PET-OMAD-S (machine-learned potential) gives TiSi3O8 (space group Cmmm) an atomic volume of 8 Å3/atom.

AM05 gives Hf₂N₄TiZr (space group P-6m2, hexagonal) an atomic volume of 11 Å3/atom.

PET-MAD-S 1.6 (machine-learned potential) gives Pd₃PtSr₂ (space group R-3m, rhombohedral) an atomic volume of 20 Å3/atom.

PET-OMAD-S (machine-learned potential) predicts that AlNbPd₂ (space group P4/mmm, tetragonal) has an atomic volume of 15 Å3/atom.

GAM predicts that CSi₃Sn₄ (space group P3m1, trigonal) (+2.25% (0001) biaxial strain) has an atomic volume of 26 Å3/atom.

DFT-PBEsol predicts that SbSeY (space group I4/mmm, tetragonal) has an atomic volume of 25 Å3/atom.

SevenNet-0 (machine-learned potential) gives infinite-layer CaCuO₂ an atomic volume of 12 Å3/atom.

DFT-r2SCAN predicts that Mn2CoAl (space group F-43m) (+1.5% biaxial strain in the (110) plane) (remark: doubtful: the run may have ended in a false, metastable or unconverged electronic or spin state) has an atomic volume of 13 Å3/atom.

DFT-PBEsol predicts that Au₂BaS₂Se₂Sn (space group C2, monoclinic) has an atomic volume of 27 Å3/atom.

MACE-MPA-0 (machine-learned potential) predicts that Br₅ClInSr₂Tl (space group P1, triclinic) has an atomic volume of 40 Å3/atom.

GFN1-xTB (tight binding) gives Al₂As₂GaP (space group I-4m2, tetragonal) an atomic volume of 22 Å3/atom.

DFT-PBEsol predicts that scandium(III) sulfide (space group R-3, rhombohedral) (under an applied pressure of 0.5 GPa) has an atomic volume of 21 Å3/atom.

DFT-PBEsol gives N₆TiZn₃Zr₂ (space group C2/m, monoclinic) an atomic volume of 11 Å3/atom.

DFT-r2SCAN predicts that gallium ferrite (space group P6₃/mmc, hexagonal) (remark: not the ground state) has an atomic volume of 10 Å3/atom.

DFT-r2SCAN gives CsLiMnTe₂ (space group I-4m2, tetragonal) (remark: not the ground state) an atomic volume of 33 Å3/atom.

DFT-PBEsol predicts that half-Heusler titanium cobalt antimonide has an atomic volume of 16 Å3/atom.

HISS predicts that ordered Ge₀.₂Si₀.₈ (space group I-4m2, tetragonal) has an atomic volume of 20 Å3/atom.

PET-MAD-S 1.6 (machine-learned potential) gives ScInGaN3 (space group P3m1) an atomic volume of 11 Å3/atom.

HSE12s predicts that CGeSi (space group P-3m1, trigonal) has an atomic volume of 15 Å3/atom.

HSE03+SOC gives Ta9Sn2Pb (space group C2/m) an atomic volume of 19 Å3/atom.

Tersoff (force field) predicts that GeSi₅ (space group I-4m2, tetragonal) (under an applied pressure of 1 GPa) has an atomic volume of 20 Å3/atom.

r2SCAN+D3(BJ) predicts that ordered InSe₀.₂₅S₀.₇₅ (space group Pm, monoclinic) has an atomic volume of 27 Å3/atom.

DFT (LDA) gives Zr3S5Te (space group P3m1) an atomic volume of 22 Å3/atom.

r2SCAN+rVV10 gives AgIn₂LaZn (space group I4mm, tetragonal) an atomic volume of 23 Å3/atom.

optPBE-vdW predicts that BeZnGe2N4 (space group I-4) has an atomic volume of 11 Å3/atom.

DFT-PBEsol gives thortveitite (Sc2Si2O7) (space group C2/m) (-0.5% uniaxial strain along [001]) an atomic volume of 11 Å3/atom. Experiment gives unstrained Sc2Si2O7 (C2/m) a volume of 11.47 Å³/atom (diffraction).

r2SCAN+D3(BJ)-ATM predicts that Al₂Cu₂S₃Se (space group C2, monoclinic) has an atomic volume of 19 Å3/atom.

DFT-PBEsol gives Cd₂MgS₂Te (space group P3m1, trigonal) (+3% (0001) biaxial strain) an atomic volume of 28 Å3/atom.

MS-B86bl predicts that Cd2HgMgS4 (space group Pmm2) has an atomic volume of 25 Å3/atom.

DFT-r2SCAN predicts that AgMgRuSi (space group F-43m, cubic) has an atomic volume of 14 Å3/atom.

SCAN+rVV10 predicts that HgO₆Ti₂Zn (space group R3, rhombohedral) (under uniaxial strain of +2.4% in the [0001] direction) has an atomic volume of 11 Å3/atom.

WC gives ordered Ge₀.₇₅Sn₀.₂₅ (space group P3m1, trigonal) an atomic volume of 26 Å3/atom.